Calculated properties

Lu2S3 (lutetium sesquisulfide) in R-3m, biaxial ε_∥ = +2%, (0001) plane
functional: rev-vdW-DF2
hole mass (harmonic mean over directions): 0.779 m_e
energy relative to the unstrained cell: 7.004 meV/atom
mean in-plane stress, positive in tension: 2.312 GPa

Sn3Rh4HfLa2 in P-4m2
functional: BEEF-vdW
volume: 22.4 Å³ per atom

CdPb3Se4 in P4/mmm, under uniaxial strain of -3% in the [110] direction
functional: GFN1-xTB (tight binding)
volume: 25.2 Å³ per atom

AuSi6F5 in Cmcm
functional: LDA
remark: doubtful: it relaxed to a cell whose proportions differ from the given one's by over 8%
volume: 19.3 Å³ per atom

Pd2Co3 in R-3m, FM state
functional: GGA-PBEsol
density of states within about 0.4 eV of the Fermi level: 1.070 states/eV per atom
spin polarisation near the Fermi level: -65.95 %
largest spin moment on one atom: 1.924 μB

Ir2FeMo in Pmmm
functional: GGA-PBEsol
remark: not the ground state
Poisson's ratio (Hill average): 0.269
longitudinal speed of sound in a polycrystal: 5.665 km/s
transverse speed of sound in a polycrystal: 3.183 km/s
elastic Debye temperature: 441.1 K

MoTaN in P4/nmm
functional: GGA-PBEsol
energy of formation: -0.91 eV per atom

TaBiBa2O6 in C2/m, biaxial ε_∥ = -1.5%, (010) plane
functional: r²SCAN
hole mass (harmonic mean over directions): 0.399 m_e
energy relative to the unstrained cell: 6.114 meV/atom
mean in-plane stress, positive in tension: -3.991 GPa

C5H13Cl3N2Zn in P2_1, pressurized to 2 GPa
functional: HSE06+D3
volume: 9.8 Å³ per atom
experimental value: C5H13Cl3N2Zn (P21) at ambient pressure: volume = 11.21 Å³/atom (293 K, diffraction)

Ni8Pt2Pd in C2/m
functional: HSE06
calculated band gap: 0.00 eV

WPd in P4/nmm
functional: PET-MAD-S 1.6 (machine-learned potential)
shear modulus (Hill average): 65.81 GPa
Young's modulus (Hill average): 179.7 GPa
elastic constant C11: 291.0 GPa
elastic constant C12: 248.9 GPa
elastic constant C13: 162.6 GPa
elastic constant C33: 287.1 GPa

Cs2SiCl5Br in I4mm
functional: GGA-PBEsol
elastic constant C13: 8.32 GPa
elastic constant C33: 16.83 GPa
elastic constant C44: 7.44 GPa
Poisson's ratio (Hill average): 0.271
longitudinal speed of sound in a polycrystal: 2.436 km/s
transverse speed of sound in a polycrystal: 1.366 km/s